Formula & Space group & System & expt. & Method & Calculated energy gap [eV] \\
\hline
GaSb & - & - & band gap = 0.8 eV (80 K, optical absorption edge) & revPBE+D3(BJ) & 0.00 \\
SnMgO2 & Aem2 & - & - & LDA & 1.04 \\
SiO$_{2}$ & I$\bar{4}$ & (110) surface, 6.3 Å film & bulk SiO2 (quartz, P3121): band gap = 9.0 eV (approximate) & GGA-PBEsol & 3.42 \\
CsSbO$_{2}$ & C2/c & (001) surface, 7.1 Å film & - & HSE06@PBE & 3.57 \\
GaAs & - & (10-10) film, about 10 Å thick, with P for the outermost As & - & HSE06@PBE & 1.95 \\
wurtzite CdSe & P6$_{3}$mc & (10$\bar{1}$0) surface, 14.9 Å film & bulk CdSe (P63mc): band gap = 1.74 eV (300 K) & GGA-PBEsol & 1.00 \\
monoclinic GeAs & - & isolated sheet, 2 layers & bulk GeAs (monoclinic layered, C2/m): band gap = 0.8 eV (single crystal, 77 K, scanning tunnelling spectroscopy) & HSE06@PBE & 1.49 \\
FeCo$_{3}$ & - & (001)-oriented film, about 8 Å thick ({111} on the underlying cubic axes), with Cu for the outermost Fe & - & LDA & 0.00 \\
Tl$_{8}$C$_{4}$Te$_{2}$SeS & R3m & - & - & HSEsol & 0.00 \\
PbFCl-type YOCl & - & - & - & PBE0@PBE & 7.46 \\
Bi$_{2}$S$_{3}$ & R$\bar{3}$m & isolated sheet, 1 layer & bulk Bi2S3 (orthorhombic, Pnma): band gap = 1.3 eV & LDA & 0.98 \\
Pd$_{2}$Ni$_{3}$ & Immm & (001) surface, 19.9 Å film & - & GGA-PBEsol & 0.00 \\
t-HfO$_{2}$ & - & - & HfO2 (phase not stated): band gap = 6.0 eV & r2SCAN0 & 7.46 \\
CoAuAl3 & P3m1 & (11-20) surface, 6.1 Å film & - & LDA & 0.00 \\
NiAs-type FeTe & - & - & - & HSE & 0.00 \\
TaN & P6$_{3}$/mmc & (10$\bar{1}$0) surface, 10.0 Å film & bulk TaN (ε, hexagonal B35): band gap = 0 eV (a metal, no gap) & r2SCAN+rVV10 & 0.00 \\
HfZrO$_{4}$ & - & (010)-oriented film, about 10 Å thick (on the ordered crystal's own axes) & - & GGA-PBEsol & 3.36 \\
NbC & Immm & - & NbC (NaCl type, Fm-3m): band gap = 0 eV (a metal, no gap) & GGA-PBE & 0.00 \\
beta-Si$_{3}$N$_{4}$ & - & - & Si3N4 (amorphous): band gap = 5.0 eV (298 K) & GGA-PBE & 4.34 \\
CdAs$_{2}$O$_{6}$ & P$\bar{3}$1m & (11$\bar{2}$0) surface, 9.8 Å film & - & HSE06@PBE & 3.04 \\
Ni$_{3}$Sn$_{2}$Sb$_{2}$ & C2/m & (001) surface, 15.4 Å film & - & GGA-PBEsol & 0.00 \\
WMo3SSe7 & Cm & sheet, 1 layer & - & HSE06@PBE & 2.05 \\
InGaAsSb & P3m1 & (11$\bar{2}$0) surface, 4.3 Å film & - & B3LYP & 2.48 \\
C & Fd-3m & (111) surface, 4.1 Å film, hydrogen-capped & C (diamond, Fd-3m): band gap = 5.47 eV (undoped) & HSE & 3.84 \\
rock-salt VC & Fm-3m & (001) surface, 18.5 Å film & bulk VC (NaCl type, Fm-3m): band gap = 0 eV (a metal, no gap) & GGA-PBE & 0.00 \\
BP & R$\bar{3}$m & (11$\bar{2}$0) surface, 6.4 Å film & bulk BP (adamantine, F-43m): band gap = 2.0 eV (300 K) & GGA-PBE & 0.41 \\
CaPbHfTiO$_{6}$ & Pm & - & - & mBJ & 3.59 \\
clausthalite (PbSe) & - & (001) surface, 15.6 Å film & bulk PbSe (halite, Fm-3m): band gap = 0.27 eV & HSE & 1.22 \\
MgZnSe$_{2}$ & P6$_{3}$mc & - & - & HSE06@PBE & 2.49 \\
ZrSiO$_{4}$ & I$\bar{4}$m2 & - & ZrSiO4 (phase not stated): band gap = 6.5 eV (approximate) & PW91 & 5.18 \\
zinc-blende GaP & F-43m & - & band gap = 2.24 eV (sphalerite, 298 K) & GGA-PBE & 1.58 \\
AlGaAs$_{2}$ & P4/mmm & - & - & GGA-PBE & 0.00 \\